CdZnGeO4 [Imma] by HSE06 hybrid DFT → theoretical electronic band gap 2.37 eV
MgZn3Te4 [Amm2] by WC → theoretical electronic band gap 1.30 eV [observed: MgZn3Te4 (alloy, F-43m): band gap = 2.4 eV (UV-vis-NIR transmittance)]
MgCdZn2Te4 [Amm2] by evGW@r2SCAN → theoretical electronic band gap 2.59 eV
Ta2WGe6 [C222] by HISS → theoretical electronic band gap 0.00 eV
TiMo3Se2Te6 [P3m1], under uniaxial strain of +1% in the [1-100] direction by LAK → theoretical electronic band gap 0.00 eV
AlGaN2 [P-4m2], SL with (m, n) = (2, 2) by mTASK → theoretical electronic band gap 3.91 eV
GaB3N4 [Cm] by r2SCAN meta-GGA → theoretical electronic band gap 4.77 eV
W2Nb2Ge3Si5 [P4mm] by HSE06 hybrid DFT → theoretical electronic band gap 0.00 eV